Calculated properties

K4 O5 Te1 (I4)
functional: r²SCAN
high-frequency dielectric constant ε∞ (r2SCAN): 2.71

tellurium(IV) oxide (Pna2_1)
functional: r²SCAN
high-frequency dielectric constant ε∞ (r2SCAN): 4.26
measured: TeO2 (alpha, tetragonal paratellurite, P41212): electronic permittivity = 5.38 (single crystal, along c, 300 K, FT-IR reflectance)

Ag1 Cl5 Cs2 Ge1 (Ima2)
functional: r²SCAN
high-frequency dielectric constant ε∞ (r2SCAN): 3.07

Cu1 Lu1 Pb1 S3 (Cmcm)
functional: r²SCAN
high-frequency dielectric constant ε∞ (r2SCAN): 9.03

Ba2 O6 Ti1 Zr1 (Amm2)
functional: r²SCAN
high-frequency dielectric constant ε∞ (r2SCAN): 4.70

layered perovskite distrontium titanate
functional: r²SCAN
high-frequency dielectric constant ε∞ (r2SCAN): 4.55
measured: electronic permittivity = 4.5 (powder, infrared reflectivity fit)

NaLaRuH6 (F-43m)
functional: r²SCAN
high-frequency dielectric constant ε∞ (r2SCAN): 4.91

Cd1 Rb1 Sb1 (P6_3/mmc)
functional: r²SCAN
high-frequency dielectric constant ε∞ (r2SCAN): 11.33